At the r²SCAN level, Zr4Li (space group C2/m) shows a volume of 21.6 Å³ per atom. According to r²SCAN, trigonal In3AsSb2 (space group P-3m1) (uniaxial strain ∥ [0001]: +0.8%) has a volume of 26.5 Å³ per atom. According to HSE, La4RhAg3 (space group Pmm2) (-1.5% biaxial strain in the (100) plane) has a volume of 27.7 Å³ per atom. At the HSE level, tetragonal Ni4Pt4Mo (space group I4/mmm) shows a volume of 13.2 Å³ per atom. According to r2SCAN+D3(BJ), monoclinic Bi8SeS5Te6 (space group Pm) has a volume of 30.5 Å³ per atom. According to GGA-PBEsol, tetragonal CoCu2Sr2O2S2 (space group I4/mmm) has a volume of 15.0 Å³ per atom. As measured, it has a volume of 15.68 Å³/atom (diffraction). According to r²SCAN, rhombohedral CaSrNaKCl6 (space group R3) has a volume of 29.7 Å³ per atom. At the MACE-MPA-0 (machine-learned potential) level, trigonal PtCo2 (space group P-3m1) (ε_biax = -1% in the (0001) plane) shows a volume of 12.8 Å³ per atom.